[PET-OMat-S (machine-learned potential)] SnRuMn2 (space group F-43m, no. 216), (110) surface plane, 8.6 Å film: surface energy per unit area = 1.37 J/m^2
[DFT (LDA)] InCdSbTe (space group R3m, no. 160), point defect Bi(Sb), 1 in 7 (remark: doubtful: it includes the strain energy of another functional's geometry): energy of substitution = 0.29 eV
[PET-OMAD-S (machine-learned potential)] AlGa2Ca4 (space group R-3m, no. 166), point defect V(Ca)^{0} (11-fold site), 28-atom cell, from the pure elements: formation energy E_f = 1.31 eV
[DFT (PBEsol)] CrCuS2 (space group R3m, no. 160), (11-20) surface plane, 3.5 Å film: surface energy per unit area = 0.56 J/m^2
[hybrid DFT (HSE06)] AlInPAs (space group Pmm2, no. 25), point defect As(Al)^{0} (next to 4 As), 32-atom cell: calculated width of the largest electronic gap close to EF = 0.516 eV, calculated energy gap between occupied and unoccupied states = 0.516 eV
[DFT (PBEsol)] double perovskite MoYBa2O6, (110) surface plane, 11.8 Å film: surface energy per unit area = 1.26 J/m^2
[hybrid DFT (HSE06)] CsPbInCl6 (space group P312): calculated bandgap energy = 4.53 eV
[DFT (r2SCAN)] YAsO (space group Imm2): calculated bandgap energy = 0.00 eV
[hybrid DFT (HSE06)] Al2CoFe4 (space group R-3m, no. 166), point defect Fe(Co)^{0}, 28-atom cell, from the pure elements (remark: doubtful: it includes the strain energy of another functional's geometry): formation energy E_f = 0.50 eV
[MS1] B1 HfN, point defect Cd(Hf), 6.25% Cd: DOS within ~0.4 eV of EF = 0.276 states/eV per atom
[DFT (r2SCAN)] Cu3Ni4Pd (space group P2/c, no. 13), point defect In(Pd), 1 in 4 (remark: doubtful: the average over energy may be far from the value at the Fermi level itself, and can even change the other way): DOS spin polarization near EF = -58.87 %
[MVS] Al3In5Ba2 (space group P-4m2, no. 115), point defect V(Al)^{0} (4-fold site), 30-atom cell: DOS within ~0.4 eV of EF = 0.252 states/eV per atom
[DFT (LDA)] Sn2VO6 (space group C2/m, no. 12) (remark: doubtful: it includes the strain energy of another functional's geometry): enthalpy of formation = -2.01 eV per atom
[DFT (r2SCAN)] Zr2Hf3N5 (space group Cm, no. 8), point defect V(Zr)^{0} (site 2 of 2), 30-atom cell: DOS within ~0.4 eV of EF = 0.282 states/eV per atom
[hybrid DFT (HSE06)] TiCsSe2 (space group C2/c, no. 15): enthalpy of formation = -1.45 eV per atom
[DFT (r2SCAN)] Fe6V7 (space group R-3m, no. 166), (10-11) surface plane, 4.0 Å film (remark: doubtful): DOS within ~0.2 eV of EF = 0.798 states/eV per atom, DOS spin polarization near EF = -2.24 %, highest spin moment of any atom = 3.022 μB
[DFT (r2SCAN)] Ag8Au2Sn2BiSb3 (space group Fmm2): mean Bi–neighbor distance (12 nearest neighbors) = 3.122 Å
[PET-OMAD-S (machine-learned potential)] Ba2TeH2 (space group I4/mmm, no. 139) (remark: without LO-TO splitting): maximum zone-center phonon frequency (no LO-TO splitting) = 792 1/cm
[DFT (PBEsol)] InIr2U2 (space group P4/mbm, no. 127): lattice constant a = 7.599 Å, lattice parameter c = 3.457 Å, mass per unit volume = 16.22 g cm⁻³, mean NN distance = 2.779 Å, mean In–neighbor distance (14 nearest neighbors) = 3.233 Å [measured: a = 7.596 Å (X-ray diffraction)]
[r2SCAN+D3(BJ)] Cu5Sc6Mg (space group Cmmm, no. 65), point defect V(Sc)^{0} (next to 6 Cu, 2 Mg and 6 Sc), 36-atom cell: DOS within ~0.4 eV of EF = 0.724 states/eV per atom
[MS-B86bl] Bi2STeI2, point defect S(Te)^{0} in a sheet, 36-atom cell (remark: doubtful): E_vac − E_CBM = 4.52 eV
[MACE-MPA-0 (machine-learned potential)] GaZn4Ba5 (space group P4/mmm, no. 123): enthalpy of formation = -0.20 eV per atom
[DFT (PBEsol)] Ti5SiCN3 (space group Imm2, no. 44): bulk modulus B = 221 GPa
[DFT (PBEsol)] rock-salt MgSe (space group Fm-3m), Mn substituting for Mg, 1 in 27: energy of substitution = 2.08 eV